Li2NiW2O8 (P-1): theory against experiment

Highest zone-center phonon (calculated without LO-TO splitting): lab: 915 cm⁻¹ (powder, infrared absorption) | calculated: r²SCAN+U 917 cm⁻¹
Volume: lab: 10.34 Å³/atom (diffraction) | calculated: PET-OMat-S (machine-learned potential) 10.85 Å³/atom; PBE+U 10.83 Å³/atom; r²SCAN+U 10.31 Å³/atom; MACE-MPA-0 (machine-learned potential) 11.05 Å³/atom; DFT (PBEsol) 10.14 Å³/atom; r2SCAN meta-GGA 10.24 Å³/atom; DFT (PBE) 10.58 Å³/atom